DFT results

hexagonal TiMo3N4 (P-6m2) (+1.6% [11-20] uniaxial strain, lateral dimensions fixed) was studied in DFT (PBEsol), where its density of states within about 0.2 eV of the Fermi level equals 0.454 states/eV per atom, its energy relative to the unstrained cell equals 4.446 meV/atom and its uniaxial stress, positive in tension equals 9.225 GPa.

Within DFT (PBEsol), MnNbSb2 (P-3m1) is found to have a net magnetic moment of 0.86 μB/atom.

bct Sn (I4/mmm) (initially I4/mmm) was studied in DFT (LDA), where its bulk modulus equals 57 GPa. Experimentally, Sn (I4/mmm) has a bulk modulus of 56.65 GPa (body-centered tetragonal, high-pressure phase, extrapolated to zero pressure, diamond anvil XRD).

rock-salt HfN (Fm-3m) was studied in DFT (PBE), where its volume equals 11.7 Å³/atom. When it is measured, the volume is 11.53 Å³/atom (diffraction).

RhBi2 (P21/c) was studied in DFT (PBEsol), where its density of states within about 0.4 eV of the Fermi level equals 0.358 states/eV per atom.

hexagonal InAlO3 (P6_3/mmc) (external pressure of 1.5 GPa) was studied in PBE+D3, where its hole mass (harmonic mean over directions) equals 1.440 m_e.

Within DFT (PBE), orthorhombic ordered W0.75Mo0.25O3 (Pmm2) is found to have a volume of 14.4 Å³/atom.

Within HSE06@PBE, rhombohedral LuGaAl2O6 (R3) is found to have a calculated smallest direct gap of 6.017 eV.